Simulation summary

| Compound | Symmetry | Case | experimental value | Functional | Remark | Result |
|---|---|---|---|---|---|---|
| La5Sb4Br | Immm | - | - | r2SCAN+rVV10 | - | bulk modulus 54 GPa |
| HgSc3S | Pnma | - | - | r2SCAN+rVV10 | the magnetic order is undecided | largest atomic moment 0.12 μB; magnetisation 0.06 T; size of the spin polarisation at Fermi level 18 % |
| MgBa2P2 | Cmc2_1 | (1 3 0)-oriented surface | - | r2SCAN+rVV10 | - | ionization potential 3.17 eV |
| AlGaN2 | P3m1 | - | - | HSE06+D3 | - | formation energy -1.12 eV/atom |
| PrRhI | P-3m1 | - | - | r2SCAN+D4 | - | volume 31.2 Å³/atom |
| 1T-tantalum disulphide | - | - | TaS2 (Fmm2): volume = 35.06 Å³/atom (diffraction) | optB86b-vdW | - | volume 19.2 Å³/atom |
| tetragonal samarium orthovanadate | I4_1/amd | pair: Sm V | - | a learned potential | - | cost of the cheapest exchange of two atoms by a learned potential, in cells that it relaxed and DFT didn't 5.97 eV |
| VTa16Mg7O48 | Fmmm | (1 0 1)-oriented surface | - | DFT-r2SCAN | - | surface energy 1.82 J/m2 |